Simulation summary

- 1T''-VTe2 in C2/m, -1% biaxial strain in the (010) plane: rev-vdW-DF2 volume 23.8 Å³/atom
- BaSr2MgAs2O in I4mm: r2SCAN volume 26.8 Å³/atom
- CrRh in Pmma: MS-B86bl volume 12.5 Å³/atom
- LaCrC2 in Amm2, at 4 GPa: OFR2 volume 14.0 Å³/atom
- RbVBr6 in F-43m: PBEsol volume 33.0 Å³/atom
- rhombohedral S in R-3, at 1.5 GPa: PET-OMAD-S+D3(BJ) (machine-learned potential) volume 18.8 Å³/atom; vs observed: S (R-3) at ambient pressure: volume 24.10 Å³/atom (diffraction)
- YZnGa in Imm2: r2SCAN volume 20.0 Å³/atom
- Ti2WAl2 in C2/m, at 5 GPa: r2SCAN volume 15.4 Å³/atom
- HfZrTi2S4Se4 in C2/m, at 2 GPa: PET-MAD-S 1.6+D3(BJ) (machine-learned potential) volume 21.0 Å³/atom
- CoTa2Ge2 in C2/m: r2SCAN volume 14.9 Å³/atom
- AgFeS2 in I-4: r2SCAN volume 20.7 Å³/atom; vs observed: AgFeS2 (I-42d): volume 20.04 Å³/atom (diffraction)
- ScFeSb in P63mc: TM (remark: doubtful) volume 18.1 Å³/atom
- PbPdSe2O6 in C2/c: SevenNet-l3i5 (machine-learned potential) volume 16.7 Å³/atom
- Li3SbO4 in I4/mmm: r2SCAN volume 9.1 Å³/atom; vs observed: Li3SbO4 (P2/c): volume 9.49 Å³/atom (293 K, diffraction)
- LaCrRh6 in P4/mmm: PBEsol volume 14.9 Å³/atom
- Pt3Pd2Cu in P-3m1, at 9 GPa: PET-OMat-S (machine-learned potential) volume 14.3 Å³/atom
- Sn3SeTe2 in I4/mmm, at 3 GPa: MACE-MPA-0 (machine-learned potential) volume 29.1 Å³/atom
- ZrSi3C4 in Amm2: PBEsol volume 11.8 Å³/atom
- UPt2Sn in P63/mmc, +1.6% biaxial strain in the (0001) plane: PET-OMat-S (machine-learned potential) (remark: doubtful: it relaxed to a cell whose proportions differ from the given one's by over 8%) volume 22.7 Å³/atom
- BaMoSe3 in P63/mmc, at 3 GPa: MACE-MPA-0 (machine-learned potential) volume 24.0 Å³/atom
- In3Ga4P6As in Cm: PBEsol volume 22.6 Å³/atom
- Y4GaScN6 in C2/m: HSE06 volume 13.3 Å³/atom
- CsNaTlBi in R3m: BEEF-vdW volume 45.4 Å³/atom
- Mn4Pt2CuAg in C222, +2% biaxial strain in the (001) plane: PET-OMat-S (machine-learned potential) volume 15.3 Å³/atom